{"compound": "TiS2", "space_group": "Pca21", "method": "DFT-PBEsol", "remark": "without LO-TO splitting", "highest optical phonon frequency at Γ [1/cm]": 407}
{"compound": "orthorhombic Rb₂P₅N", "space_group": "No. 69", "method": "DFT-r2SCAN", "calculated energy gap [eV]": 0.98}
{"compound": "LiCuAl2Te4", "space_group": "I-4", "method": "DFT-r2SCAN", "ε(0)": 8.8}
{"compound": "rhombohedral KRb₃SeTe", "space_group": "No. 160", "method": "RPA@r2SCAN", "heat of formation [eV/atom]": -1.23}
{"compound": "monoclinic Cu₂Sc₂SeSTe₂", "space_group": "No. 5", "method": "DFT (LDA)", "calculated energy gap [eV]": 0.00}
{"compound": "monoclinic Ba₂CaNbO₆", "space_group": "No. 12", "method": "PET-MAD-S 1.6 (machine-learned potential)", "remark": "without LO-TO splitting", "highest optical phonon frequency at Γ [1/cm]": 755}
{"compound": "rhombohedral ZnScSe₂", "space_group": "No. 166", "system": "at the lattice parameters of MgScSe₂", "method": "PET-OMat-S (machine-learned potential)", "remark": "without LO-TO splitting", "highest optical phonon frequency at Γ [1/cm]": 278}
{"compound": "rhombohedral Ba₃P₂O₈", "space_group": "No. 166", "system": "+6.75% [11̄00]/[112̄0] shear strain", "method": "DFT-PBEsol", "ΔE vs. the undeformed cell [meV atom⁻¹]": 6.735, "shear stress [GPa]": 2.241}
{"compound": "AlSeCl7", "space_group": "P1", "method": "TASK", "calculated energy gap [eV]": 3.55}
{"compound": "cubic BaPdF₆", "space_group": "No. 225", "method": "EV93", "mean electronic dielectric constant ε∞": 2.260, "n_avg (long-wavelength limit, mean over directions)": 1.503, "birefringence n∥ − n⊥ relative to the optic axis": 0.000}
{"compound": "trigonal W₃MoS₃Se₅", "space_group": "No. 156", "system": "(0001) biaxial strain, ε = -2%", "method": "PET-OMAD-S+D3(BJ) (machine-learned potential)", "atomic volume [A^3/atom]": 17.4}
{"compound": "stannite Cu₂CdSnS₄", "system": "uniaxial [001] strain of -1.2%", "method": "PBE0", "calculated energy gap [eV]": 1.84, "measured": "unstrained Cu2CdSnS4 (I-42m): band gap 1.45 eV"}
{"compound": "triclinic RbCdYBrCl₅", "space_group": "No. 1", "method": "DFT-r2SCAN", "max. Γ phonon freq. (computed cell) [1/cm]": 258.7, "energy of mixing ΔE_mix (reference states: RbCdYBr₆ and RbCdYCl₆, both in space group P312) [meV atom⁻¹]": -0.904}
{"compound": "tetragonal BeCu₂SiS₄", "space_group": "No. 121", "system": "(100) biaxial strain, ε = +1%", "method": "HSE03", "calculated energy gap [eV]": 2.50}
{"compound": "monoclinic Y₂ZnSnN₄", "space_group": "No. 6", "method": "DFT-PBEsol", "lowest optical phonon frequency at Γ (imaginary shown as negative) [1/cm]": 57.93}
{"compound": "karrooite (MgTi2O5)", "space_group": "Cmcm", "method": "r2SCAN+D3(BJ)-ATM", "atomic volume [A^3/atom]": 11.3, "measured": "volume 11.37 Å³/atom (diffraction)"}
{"compound": "SbInS3", "space_group": "P21/m", "method": "DFT-PBEsol", "speed of sound (shear waves, polycrystal) [km/s]": 1.742, "ΘD (elastic) [K]": 199.7}
{"compound": "HfCoGe", "space_group": "P4/nmm", "method": "DFT-PBEsol", "lowest optical phonon frequency at Γ (imaginary shown as negative) [1/cm]": 93.77}
{"compound": "rhombohedral HfSeH₂", "space_group": "No. 166", "system": "(0001) biaxial strain, ε = -3%", "method": "HSE06+D3", "atomic volume [A^3/atom]": 12.0}
{"compound": "orthorhombic TaNb₃Ni₂", "space_group": "No. 42", "method": "DFT-r2SCAN", "DOS within ~0.2 eV of EF [states/eV per atom]": 1.039}
{"compound": "Pt2Si", "space_group": "I4/mmm", "system": "+1.2% biaxial strain in the (100) plane", "method": "PET-OMAD-S (machine-learned potential)", "atomic volume [A^3/atom]": 15.3, "measured": "unstrained Pt2Si (I4/mmm): volume 15.49 Å³/atom (diffraction)"}
{"compound": "TiCuAl5", "space_group": "P4/mmm", "method": "DFT-PBEsol", "atomic volume [A^3/atom]": 15.6}
{"compound": "monoclinic Y₂Ge₂O₇", "space_group": "No. 12", "system": "(001) biaxial strain, ε = +2%", "method": "G0W0+BSE", "refractive index at 589 nm including excitonic effects": 1.876, "measured": "unstrained Y2Ge2O7 (P41212): refractive index 1.84"}
{"compound": "TiTaGaC", "space_group": "P-3m1", "method": "DFT-r2SCAN", "heat of formation [eV/atom]": -0.76}